{"formula": "NiIr2", "sg": "I4/mmm", "case": "193Ir Mössbauer spectrum", "xc": "DFT (r2SCAN)", "quadrupolar splitting for Ir [mm/s]": 0.53, "EFG tensor eigenvalue V_zz for Ir [×10²¹ V/m²]": 3.41, "asymmetry parameter of the electric field gradient at Ir": 0.00}
{"formula": "Fe₅Ni₂Pt", "sg": "#139", "xc": "DFT (r2SCAN)", "EFG tensor eigenvalue V_zz for Pt [×10²¹ V/m²]": 1.98, "asymmetry parameter of the electric field gradient at Pt": 0.00}
{"formula": "RuGa₃", "sg": "#136", "case": "Hᵢ defect", "xc": "hybrid DFT (HSE06)", "(−1/+1) transition level above the valence band [eV]": 0.66, "(−1/+1) transition level below the conduction band [eV]": 0.14}
{"formula": "CuAuSb₂", "sg": "#38", "xc": "DFT (r2SCAN)", "size of the Au NMR quadrupolar coupling C_Q [MHz]": 209, "highest ν_NQR(Au) [MHz]": 104}
{"formula": "CsHgNbCl₆", "sg": "#149", "xc": "r2SCAN+rVV10 shifted to the HSE06 gap", "index of refraction at 589 nm": 0.76}
{"formula": "InₓAl₁₋ₓN (x = 0.1875)/AlₓGa₁₋ₓN (x = 0.3125) interface on a (0001) GaN substrate", "xc": "HSE06 + SOC", "remark": "the electron barrier from the first layer into the second missed its lab check", "calculated energy gap of the first layer [eV]": 3.908}
{"formula": "MnPtIrO₆", "sg": "#163", "case": "193Ir Mössbauer resonance", "xc": "DFT (r2SCAN)", "Ir IS vs. Ir metal [mm/s]": 0.09, "quadrupolar splitting for Ir [mm/s]": 2.46, "EFG tensor eigenvalue V_zz for Ir [×10²¹ V/m²]": 16.0, "asymmetry parameter of the electric field gradient at Ir": 0.00}
{"formula": "Ti3MnN", "sg": "Cmcm", "xc": "r2SCAN + SOC", "magnetocrystalline anisotropy constant [MJ/m³]": 0.037, "magnetocrystalline energy [meV per magnetic atom]": 0.016}
{"formula": "filled skutterudite CeFe₄P₁₂", "sg": "#204", "case": "on the r2SCAN structure", "xc": "G₀W₀@r2SCAN, plus r2SCAN's shift by spin-orbit coupling", "calculated minimum direct band gap [eV]": 0.63, "expt.": "band gap 0.13 eV (filled skutterudite, single crystal, fit to activated behaviour)"}
{"formula": "Nb₅VRh₂", "sg": "#115", "xc": "DFT (r2SCAN)", "Curie–Weiss temperature [K]": 16}
{"formula": "Ba₂Ti₆O₁₃", "sg": "#12", "xc": "r2SCAN+U shifted to the HSE06 gap", "α_dir(589 nm) [per μm]": 9.8, "limiting efficiency of a 0.5-micrometre-thick solar cell based on the direct absorption spectrum [%]": 29.5}
{"formula": "TiIr₄Zn₃", "sg": "#139", "xc": "DFT (r2SCAN)", "EFG tensor eigenvalue V_zz for Ir [×10²¹ V/m²]": -2.48, "asymmetry parameter of the electric field gradient at Ir": 0.28}
{"formula": "Ba₃Pd", "sg": "#44", "xc": "r2SCAN+rVV10", "maximum ρλ over the transport axes [×10⁻¹⁶ Ω m²]": 98.1, "spin polarisation of the current [%]": -9}
{"formula": "HfOsSi", "sg": "#189", "xc": "DFT (r2SCAN)", "size of the Os NMR quadrupolar coupling C_Q [MHz]": 341, "highest ν_NQR(Os) [MHz]": 174}
{"formula": "BaSr₃F₈", "sg": "#221", "case": "vanadium on the strontium site", "xc": "r2SCAN with HSE06 band edges", "acceptor ionization energy (−1/0) [eV]": 7.40, "(−1/0) acceptor level below the conduction band [eV]": 1.22}
{"formula": "NaU2O2Br6", "sg": "Immm", "xc": "r2SCAN+rVV10 shifted to the HSE06 gap", "α_dir(589 nm) [per μm]": 0.40, "limiting efficiency of a 0.5-micrometre-thick solar cell based on the direct absorption spectrum [%]": 11.4}
{"formula": "Ca₂Pt₃Ga", "sg": "#166", "xc": "DFT (r2SCAN)", "EFG tensor eigenvalue V_zz for Pt [×10²¹ V/m²]": -25.1, "asymmetry parameter of the electric field gradient at Pt": 0.72}
{"formula": "MnₓFe₁₋ₓSiO₃ (x = 0.25)", "sg": "#14", "case": "configurationally random alloy", "xc": "r2SCAN+U", "net spin magnetic moment per atom [μB/atom]": 0.00}
{"formula": "NH4BAsO4F", "sg": "Cc", "xc": "r2SCAN+rVV10", "square root of the a-axis mean-square displacement of O at 298 K [Å]": 0.100, "square root of the b-axis mean-square displacement of O at 298 K [Å]": 0.095, "rms displacement of O along c at 298 K [Å]": 0.116, "square root of the a-axis mean-square displacement of F at 298 K [Å]": 0.129, "square root of the b-axis mean-square displacement of F at 298 K [Å]": 0.131, "rms displacement of F along c at 298 K [Å]": 0.112}
{"formula": "Ba₄AsS₂", "sg": "#63", "xc": "r2SCAN+rVV10", "3p-projected electron count per S site in the occupied bands": 5.5, "normalized first moment of the occupied S 3p projected density of states about the VBM [eV]": -3.55}
{"formula": "La₆CrO₁₂", "sg": "#148", "case": "p-type carriers", "xc": "HSE06 + SOC", "remark": "The holes are so heavy that they may hop rather than move in bands, which the calculation assumes", "Seebeck coefficient (1e+18 cm⁻³ doping, 300 K) [μV/K]": 770, "Seebeck coefficient (1e+19 cm⁻³ doping, 300 K) [μV/K]": 572, "Seebeck coefficient (1e+20 cm⁻³ doping, 300 K) [μV/K]": 374, "Seebeck coefficient (1e+21 cm⁻³ doping, 300 K) [μV/K]": 178}
{"formula": "SrIrTeO₆", "sg": "#149", "xc": "DFT (r2SCAN)", "rms displacement of Sr along c at 298 K [Å]": 0.075, "Sr RMS displacement ⊥ c at 298 K [Å]": 0.091, "rms displacement of Ir along c at 298 K [Å]": 0.075, "Ir RMS displacement ⊥ c at 298 K [Å]": 0.059, "rms displacement of Te along c at 298 K [Å]": 0.075, "Te RMS displacement ⊥ c at 298 K [Å]": 0.060}
{"formula": "NbFeIrAl", "sg": "F-43m", "xc": "r2SCAN + SOC", "orbital magnetic moment of iron with spins along c [Bohr magnetons]": 0.033, "orbital magnetic moment of iridium with spins along c [Bohr magnetons]": 0.024, "Fe orbital moment for magnetization along the a axis [Bohr magnetons]": 0.027, "Ir orbital moment for magnetization along the a axis [Bohr magnetons]": 0.010}
{"formula": "K₂SrPaTe₄", "sg": "#10", "xc": "r2SCAN+rVV10", "net magnetic moment μ [μB/atom]": 0.00}